DFT results

* orthorhombic Br1 Cs1 F2 [Pnnm]: PBEsol (remark: doubtful) electron effective mass 2.33 electron masses
* orthorhombic Au1 Ga1 Ni2 [Cmmm]: PET-OMat-S (machine-learned potential) lowest optical phonon at the zone centre (negative if imaginary) 39.36 cm⁻¹
* Zn2SnSe3S [Cm]: r2SCAN electron effective mass 0.20 electron masses
* orthorhombic Ir1 Ru1 Y1 [Imma], ε$_{biax}$ = +3% in the (001) plane: LDA density of states within about 0.2 eV of the Fermi level 1.059 states/eV per atom
* Y2C [Cmcm]: LDA calculated band gap 0.00 eV; vs experiment: Y2C (R-3m): band gap 0 eV (metallic, no gap)
* trigonal Mo3 Nb1 S2 Se6 [P3m1]: LDA density of states within about 0.4 eV of the Fermi level 0.233 states/eV per atom
* monoclinic Br4 Cl2 Rb2 Ti1 [C2/m]: PET-MAD-S 1.6+D3(BJ) (machine-learned potential) volume 29.7 Å³ per atom
* tetragonal Co3 Ni2 Pt1 [P4/mmm], cell parameters taken from PtNi$_{2}$Al$_{3}$: r2SCAN lowest optical phonon at the zone centre (negative if imaginary) 86.28 cm⁻¹
* trigonal Ag1 Cl6 Cs1 Sn1 [P312]: evGW0@r²SCAN calculated band gap 5.00 eV
* tetragonal Hf1 Rh3 Ti2 [P4/mmm]: vdW-DF3-opt1 formation energy -0.80 eV per atom
* cubic O1 Ti4 [Pm$\bar{3}$m]: HSE06 density of states within about 0.4 eV of the Fermi level 0.480 states/eV per atom
* ZrNi2Si2 [I4/mmm], +2.4% biaxial strain in the (001) plane: SevenNet-l3i5 (machine-learned potential) volume 14.1 Å³ per atom; vs experiment: unstrained ZrNi2Si2 (I4/mmm): volume 13.61 Å³/atom (diffraction)